Computed values

| crystal | symmetry | system | measured | theory | remark | result |
|---|---|---|---|---|---|---|
| TiHfNb3Ru5 | Pm | - | - | DFT-PBE | - | density of states within about 0.2 eV of the Fermi level 0.685 states/eV per atom |
| HfTaC₂ | P4/mmm | - | HfTaC2 (alloy, Fm-3m): Young's modulus 523.8 GPa | DFT-PBEsol | - | density of states within about 0.2 eV of the Fermi level 0.268 states/eV per atom; mean Fermi velocity 7.915 10⁵ m/s; shear modulus (Hill average) 222.7 GPa; Young's modulus (Hill average) 535.9 GPa; elastic constant C11 578.6 GPa; elastic constant C12 200.9 GPa |
| Zr3Nb2C5 | I4/mmm | - | - | DFT (r2SCAN) | - | density of states within about 0.2 eV of the Fermi level 0.279 states/eV per atom |
| CV₂ | P3̄m1 | - | - | DFT (r2SCAN) | - | density of states within about 0.2 eV of the Fermi level 0.406 states/eV per atom; mean Fermi velocity 2.321 10⁵ m/s |
| CoFeN₂ | P4̄m2 | +2.4% (001) biaxial strain | - | SCAN | - | density of states within about 0.2 eV of the Fermi level 0.649 states/eV per atom; mean Fermi velocity 3.217 10⁵ m/s |
| Zr₃Ag | Pm3̄m | - | - | DFT (r2SCAN) | - | density of states within about 0.2 eV of the Fermi level 1.332 states/eV per atom; mean Fermi velocity 2.698 10⁵ m/s |
| Ag7In3 | P3m1 | -1.6% uniaxial strain along [0001] | - | LDA (VWN) | - | density of states within about 0.2 eV of the Fermi level 0.354 states/eV per atom |
| HfZrTi₂Si₄ | Pmmm | at 5 GPa | - | DFT (r2SCAN) | - | density of states within about 0.2 eV of the Fermi level 0.499 states/eV per atom |
| Sn5As3 | R3m | - | - | r2SCAN+rVV10 | - | density of states within about 0.2 eV of the Fermi level 0.512 states/eV per atom |
| Tl₂Ga₂P₂SbAs | Pmm2 | - | - | DFT-PBE | - | density of states within about 0.2 eV of the Fermi level 0.089 states/eV per atom |
| Cd₂AuAg | Fm3̄m | - | - | DFT (r2SCAN) | - | density of states within about 0.2 eV of the Fermi level 0.241 states/eV per atom; mean Fermi velocity 15.02 10⁵ m/s |
| TaTi₂PdSi₄ | Pmmm | - | - | DFT-PBE | - | density of states within about 0.2 eV of the Fermi level 0.716 states/eV per atom |
| ScNbN2I2 | P-6m2 | -0.5% uniaxial strain along [0001] | - | PBE+D3(BJ) | - | density of states within about 0.2 eV of the Fermi level 0.602 states/eV per atom; energy relative to the unstrained cell 0.103 meV/atom; uniaxial stress, positive in tension -0.283 GPa |
| GaAlNSb | R3m | at 4 GPa | - | r2SCAN+D4 | doubtful: the k-mesh, or the interpolation on it, may be too coarse | density of states within about 0.2 eV of the Fermi level 0.228 states/eV per atom; mean Fermi velocity 9.394 10⁵ m/s |
| A15 Nb3Pt | Pm-3n | - | - | AM05 | - | density of states within about 0.2 eV of the Fermi level 1.208 states/eV per atom |
| TiMoSe₂Te₂ | P6̄m2 | constrained to the WMoSe₂Te₂ lattice | - | LAK | - | density of states within about 0.2 eV of the Fermi level 0.436 states/eV per atom |
| TaGe2 | P6222 | +1.5% biaxial strain in the (0001) plane | - | PW91 | - | density of states within about 0.2 eV of the Fermi level 0.373 states/eV per atom; energy relative to the unstrained cell 7.205 meV/atom; mean in-plane stress, positive in tension 4.433 GPa |
| fluorite-type AuGa₂ | - | - | - | DFT-PBE | - | density of states within about 0.2 eV of the Fermi level 0.329 states/eV per atom; mean Fermi velocity 11.07 10⁵ m/s; Drude plasma energy (mean over directions) 7.464 eV; resistivity times mean free path, ρλ (mean over directions) 10.32 10⁻¹⁶ Ω m² |
| V₂O₅ | I4/mmm | constrained to the Ta₂O₅ lattice | - | DFT (r2SCAN) | - | density of states within about 0.2 eV of the Fermi level 0.348 states/eV per atom |
| Ti₂Ga₂SnGe | P4mm | - | - | DFT-PBE | - | density of states within about 0.2 eV of the Fermi level 0.642 states/eV per atom |
| Cr | Im-3m | - | - | DFT-PBE | - | density of states within about 0.2 eV of the Fermi level 0.704 states/eV per atom; mean Fermi velocity 5.188 10⁵ m/s; Drude plasma energy (mean over directions) 7.021 eV; resistivity times mean free path, ρλ (mean over directions) 5.962 10⁻¹⁶ Ω m² |
| alpha-W | - | - | shear modulus 148 GPa (polycrystal, 293 K), Young's modulus 406 GPa (wire), C11 515 GPa (bcc, 298 K), C12 198 GPa (bcc, single crystal, 298 K) | DFT (r2SCAN) | - | density of states within about 0.2 eV of the Fermi level 0.384 states/eV per atom; mean Fermi velocity 8.398 10⁵ m/s; shear modulus (Hill average) 161.0 GPa; Young's modulus (Hill average) 413.7 GPa; elastic constant C11 553.1 GPa; elastic constant C12 204.7 GPa |
| Ta₂W₃ | Fmmm | +2% axial strain along [100] at fixed cross-section | - | DFT-PBEsol | - | density of states within about 0.2 eV of the Fermi level 0.599 states/eV per atom; energy relative to the unstrained cell 8.240 meV/atom; uniaxial stress, positive in tension 7.718 GPa |
| A15 V₃Ge | - | -1.5% (001) biaxial strain | - | r2SCAN+rVV10 | - | density of states within about 0.2 eV of the Fermi level 1.268 states/eV per atom |
| Ce | P6₃/mmc | - | - | DFT-PBEsol | doubtful | density of states within about 0.2 eV of the Fermi level 2.655 states/eV per atom; mean Fermi velocity 2.663 10⁵ m/s |
| PdNi3Si4 | Pm | +1% biaxial strain in the (001) plane | - | DFT (LDA) | - | density of states within about 0.2 eV of the Fermi level 0.268 states/eV per atom; energy relative to the unstrained cell 2.076 meV/atom; mean in-plane stress, positive in tension 2.748 GPa |
| Ru₂Ni | C2/m | -1% (001) biaxial strain | - | DFT-PBE | - | density of states within about 0.2 eV of the Fermi level 1.163 states/eV per atom |
| ZrNi₄Zn | F4̄3m | - | - | DFT (LDA) | - | density of states within about 0.2 eV of the Fermi level 0.583 states/eV per atom |
| B2 NiAl | Pm3̄m | - | - | DFT-PBE | - | density of states within about 0.2 eV of the Fermi level 0.424 states/eV per atom; mean Fermi velocity 7.275 10⁵ m/s |
| WNbS₃Se | - | freestanding sheet, uniaxially strained in-plane by +1.5%, normal to a shortest lattice vector, remaining dimensions unchanged | - | DFT (r2SCAN) | - | density of states within about 0.2 eV of the Fermi level 0.463 states/eV per atom |
| YSnPBr | R3m | - | - | rVV10 | - | density of states within about 0.2 eV of the Fermi level 0.717 states/eV per atom; mean Fermi velocity 2.943 10⁵ m/s |
| Ag₂CuIn₃Sn₂ | Pm | - | - | TPSS | - | density of states within about 0.2 eV of the Fermi level 0.374 states/eV per atom |